MgPbSnS3 (P3m1) by HSE06 => computed Eg 0.55 eV
YRh₃Sn₂ (P6mm, #183) by LDA => computed Eg 0.00 eV
NaHS (I4/m) by PBE0 => computed Eg 4.66 eV
Y3GaSe2 (Immm), +2% biaxial strain in the (001) plane by HSE03 => computed Eg 0.00 eV
InAl₂N₃ (P-3m1, #164), +1% uniaxial strain along [1-100] by HSE06 => computed Eg 3.76 eV
copper(III) fluoride (P6₃22, #182) by PBEsol => computed Eg 0.00 eV
Ca₂CdTeO₆ (Fm-3m, #225) by HSE06 => computed Eg 3.54 eV; vs lab value: Ca2CdTeO6 (P21/c): band gap 3.9 eV (powder, diffuse reflectance)
YScGe₂O₇ (C2, #5) by HSE06 => computed Eg 5.95 eV
LaAuZn₃ (I4mm, #107) by r2SCAN+SOC => computed Eg 0.00 eV
3R-molybdenum ditelluride, +1.5% biaxial strain in the (0001) plane by B3LYP => computed Eg 1.49 eV; vs lab value: unstrained MoTe2 (2H, P63/mmc): band gap 1.0 eV (indirect, bulk)
Tl3VO4 (Imm2), +1.5% uniaxial strain along [100], other dimensions held by MN12-SX => computed Eg 3.40 eV
cinnabar mercury telluride, +2% biaxial strain in the (11-20) plane by DD-r2SCANH => computed Eg 1.63 eV; vs lab value: unstrained HgTe (zincblende, F-43m): band gap 0.0 eV (298 K, zero-gap, direct)